## CaAlNi4 (F-43m), on the lattice of CaMgNi4
PBEsol+DMFT results
largest long-lived d-shell local moment in the paramagnetic state: 0.137 μB
largest unscreened (instantaneous) d-shell local moment: 0.993 μB
quasi-particle mass in units of the bare band mass: 1.691

## Rh2O3(II)-type indium oxide
optB88-vdW results
calculated VBM–CBM gap: 1.02 eV
measured: In2O3 (bixbyite, Ia-3): optical gap = 3.71 eV

## orthorhombic SrCaSn (Pnma, No. 62)
DFT (r2SCAN) results
volume: 35.0 Å³/atom
measured: volume = 35.12 Å³/atom (diffraction)

## SrMg2Bi2 (P-3m1)
DFT-LDA results
E_f: -0.67 eV/atom

## monoclinic Zr2MoCN (C2, No. 5)
r2SCAN-L results
remark: doubtful: it includes the strain energy of another functional's geometry
E_f: -0.90 eV/atom

## tetragonal Ti4AuAg (P4/mmm, No. 123)
EAM (force field) results
remark: doubtful: it relaxed to a cell whose proportions differ from the given one's by over 8%
wavenumber of the lowest-lying optical phonon at the Brillouin zone centre (negative if imaginary): 52.30 cm-1

## tetragonal LaCaSi4 (I-4m2, No. 119)
DFT (r2SCAN) results
E_f: -0.57 eV/atom

## monoclinic gallium(III) sulfide (Ga2S3) (Cm, No. 8)
Hartree-Fock results
volume: 26.8 Å³/atom
measured: Ga2S3 (Cc): volume = 21.34 Å³/atom (294 K, diffraction)

## monoclinic As4Te4SeS (P2/m, No. 10)
r2SCAN+D3(BJ) results
volume: 26.0 Å³/atom

## monoclinic GeCu2O4 (C2/c, No. 15)
DFT-LDA results
net spin moment: 0.00 μ_B/atom

## monoclinic KNaLi2Be4P4 (C2/m, No. 12)
optB88-vdW results
calculated VBM–CBM gap: 1.35 eV

## orthorhombic KAlSeTe (I2_12_12_1, No. 24), +3.6% uniaxial strain along [010], other dimensions held
DFT (r2SCAN) results
strain energy: 6.788 meV atom⁻¹
uniaxial normal stress (compression negative): 1.779 GPa

## trigonal Al2WO6 (P-31m, No. 162), at 5 GPa
DFT (r2SCAN) results
wavenumber of the lowest-lying optical phonon at the Brillouin zone centre (negative if imaginary): 271.7 cm-1
lattice thermal conductivity (κ_xx + κ_yy + κ_zz)/3 at 300 K: 28.58 W/m-K
lattice thermal conductivity κ_⊥ (normal to c) at 300 K: 26.91 W/m-K
lattice thermal conductivity κ_L along c at 300 K: 31.92 W/m-K
κ_l,avg (300 K, no isotope scattering): 28.94 W/m-K

## tetragonal ZrWCoSi2 (I-4m2, No. 119), -3% biaxial strain in the (110) plane
DFT (PBEsol) results
remark: without LO-TO splitting
highest Γ-point phonon frequency: 556 cm-1

## tetragonal ScAlGe (I4/mmm, No. 139)
DFT-LDA results
E_f: -0.67 eV/atom

## Ba2AuCu (Amm2)
HSEsol+SOC results
N(E) within ~0.2 eV of E_F: 0.626 states/eV per atom
Fermi-surface average of v_F: 4.461 10⁵ m/s

## Ca2In2I5Cl (Amm2)
DFT (r2SCAN) results
E_f: -1.56 eV/atom

## rhombohedral BaCaAuGa (R3m, No. 160), on the lattice of BaCaIrGa
DFT (r2SCAN) results
average nearest-neighbour interatomic distance: 2.880 Å
average distance from the Au site to its 3 nearest neighbors: 2.496 Å

## orthorhombic silicon disulfide
DFT-LDA results
volume: 22.5 Å³/atom
measured: volume = 24.65 Å³/atom (diffraction)

## orthorhombic Sc3W2Se (Immm, No. 71)
hybrid DFT (HSE06) results
wavenumber of the lowest-lying optical phonon at the Brillouin zone centre (negative if imaginary): -108.9 cm-1

## tetragonal Y3Pd2Zn (P4/mmm, No. 123)
DFT (r2SCAN) results
bulk resistivity × MFP, c direction: 23.26 10⁻¹⁶ Ω m²

## rhombohedral In2Ga3P4Sb (R3m, No. 160), +0.8% biaxial strain in the (0001) plane
PET-MAD-S 1.6 (machine-learned potential) results
strain energy: 1.252 meV atom⁻¹
mean in-plane normal stress in the tension-positive convention: 1.052 GPa

## rhombohedral Cs2Rb2BeAsP (R3m, No. 160)
DFT (PBEsol) results
remark: without LO-TO splitting
highest Γ-point phonon frequency: 814 cm-1

## Sc3FeRh2 (P4/mmm)
HSE03 results
net spin moment: 0.22 μ_B/atom

## RaS2 (C2/c)
r2SCAN+rVV10 results
remark: doubtful
m_e*: 0.51 m₀

## orthorhombic In4P3Sb (Amm2, No. 38), +1.5% biaxial strain in the (100) plane
DFT (r2SCAN) results
strain energy: 4.357 meV atom⁻¹
mean in-plane normal stress in the tension-positive convention: 1.690 GPa

## Zr2Pt2GaBi (I-42d)
r2SCAN+rVV10 results
E_f: -0.98 eV/atom

## orthorhombic MgCd2Zn2S5 (Imm2, No. 44), -1% biaxial strain in the (001) plane
hybrid DFT (HSE06) results
volume: 22.4 Å³/atom

## NbNi6Ge (P-6m2)
DFT (PBEsol) results
volume: 11.4 Å³/atom

## rhombohedral ZnMnF6 (R-3, No. 148)
hybrid DFT (HSE06) results
maximum site-projected spin moment: 2.654 μB

## rhombohedral Cu3TaS3Te (R3m, No. 160), +3.38% shear strain between [0001] and [1-100]
DFT (PBEsol) results
remark: without LO-TO splitting
highest Γ-point phonon frequency: 412 cm-1

## cubic Rb2CsIrO6 (Fm-3m, No. 225)
DFT-LDA results
m_e*: 0.97 m₀